First-principles data

DFT-PBEsol run on SrAsH (R3m, no. 160), neutral H interstitial (H_{i}), pure-element reservoirs, 36-atom supercell finished: defect formation enthalpy ΔH_f = 0.94 eV
GAM run on Hf2S3Se (Pm, no. 6) finished: calculated electronic band gap = 0.99 eV
optPBE-vdW run on TiNbC (R3m) (remark: doubtful: it includes the strain energy of another functional's geometry) finished: formation enthalpy = -0.60 eV per atom
DFT-r2SCAN run on Co14AgRh (Cm, no. 8) finished: total magnetic moment per atom = 1.64 μB per atom
DD-r²SCANH run on CaAl2O4 (P2_1/m, no. 11), Nb-for-Al substitution (Nb_{Al}) (site 2 of 2), 1-in-8 replacement (remark: doubtful) finished: calculated largest E_g near the Fermi energy = 3.979 eV
DFT-PBEsol run on K2CuNbSe4 (Fddd, no. 70), (010) facet, film 16.7 angstroms in thickness finished: electron affinity (EA) = 3.58 eV
DFT-r2SCAN run on MgNb2Ir3 (P4/mmm, no. 123), (110) facet, film 4.1 angstroms in thickness finished: average nearest-neighbor distance ⟨d_NN⟩ = 2.634 Å, distance between the top and bottom atomic planes of the slab = 2.342 Å, minimum distance between any two atoms = 2.535 Å
DFT-r2SCAN run on Hf2ZrCo9 (C2/m), neutral Hf vacancy, 36-atom cell, from the pure elements (remark: doubtful) finished: defect formation enthalpy ΔH_f = 2.53 eV
DFT-PBEsol run on Ca3FeO4 (Pm-3m, no. 221) finished: bulk elastic modulus = 129 GPa
SCAN run on Zn3PbS4 (Pm-3m, no. 221) finished: mean density of states in a window of roughly ±0.4 eV centred on E_F = 0.142 states/eV per atom
PET-OMAD-S (machine-learned potential) run on In4AlP5 (I-4m2, no. 119) finished: elastic tensor component C44 = 43.57 GPa, Poisson's ratio ν_H in the Hill approximation = 0.295, H_V (empirical estimate) = 4.907 GPa, polycrystalline longitudinal sound velocity = 5.052 km s⁻¹, transverse elastic wave velocity in the polycrystal = 2.724 km s⁻¹, θ_D from elastic constants = 312.5 K
DFT-PBEsol run on TaWN (P31m, no. 157) finished: wavenumber of the lowest-lying optical phonon at the Brillouin zone centre (negative if imaginary) = 107.1 1/cm
DFT-r2SCAN run on Sr2MnPt3Si4 (P-4m2, no. 115), Ga-for-Si substitution (Ga_{Si}) (site 3 of 3), Ga doping level: 25% finished: mean density of states in a window of roughly ±0.4 eV centred on E_F = 0.454 states/eV per atom, spin polarisation of the electronic states near the Fermi level = -2.71 %, total spin moment per cell = 3.133 Bohr magnetons, maximum spin magnetic moment on a single atom = 3.619 Bohr magnetons
DFT-r2SCAN run on Ti2NbSn (P4/mmm), Hf substituting for Ti, 1 in 16 finished: mean density of states in a window of roughly ±0.4 eV centred on E_F = 0.833 states/eV per atom
optB88-vdW run on Ga4AlP3As2 (R3m, no. 160) finished: hole effective mass (harmonic mean over directions) = 0.157 m_0
WC run on Ti3Cu4 (I4/mmm, no. 139), Cd-for-Ti substitution (Cd_{Ti}) (10-fold site), 1-in-15 replacement (remark: doubtful: it includes the strain energy of another functional's geometry) finished: energy of substitution = 0.68 eV
DFT-r2SCAN run on AlGa3S6 (Cm, no. 8) finished: formation enthalpy = -0.91 eV per atom
DFT-r2SCAN run on TaMoSi (P-62m), Sb substituting for Si (6-fold site), 1 in 9 finished: mean density of states in a window of roughly ±0.4 eV centred on E_F = 0.325 states/eV per atom
OFR2 run on Y6NiSi2 (P-62m, no. 189) finished: V/N = 24.1 Å³/atom
DFT (LDA) run on Nb2Mn3Pd (P6_3/mmc, no. 194), Li-for-Pd substitution (Li_{Pd}), 1-in-6 replacement (remark: doubtful: the average over energy may be far from the value at the Fermi level itself, and can even change the other way) finished: mean density of states in a window of roughly ±0.4 eV centred on E_F = 1.009 states/eV per atom
DFT-r2SCAN run on CaIrAl6 (P4/mmm, no. 123) finished: formation enthalpy = -0.47 eV per atom
DFT-PBEsol run on In3AlP4 (I-42m, no. 121) finished: calculated largest E_g near the Fermi energy = 1.154 eV, calculated energy gap between occupied and unoccupied states = 1.154 eV; vs expt.: In3AlP4 (alloy, P63mc): band gap = 2.05 eV (nanostructure, 300 K, cathodoluminescence)
DFT-HSE06 run on ZnGa2Se4 (P-42m), Ge substituting for Ga, 1 in 8 (remark: doubtful) finished: total spin moment per cell = 0.500 Bohr magnetons, maximum spin magnetic moment on a single atom = 0.081 Bohr magnetons
SOGGA run on SrGa2Al (Pnma, no. 62), Sn-for-Al substitution (Sn_{Al}), 1-in-8 replacement finished: mean density of states in a window of roughly ±0.4 eV centred on E_F = 0.314 states/eV per atom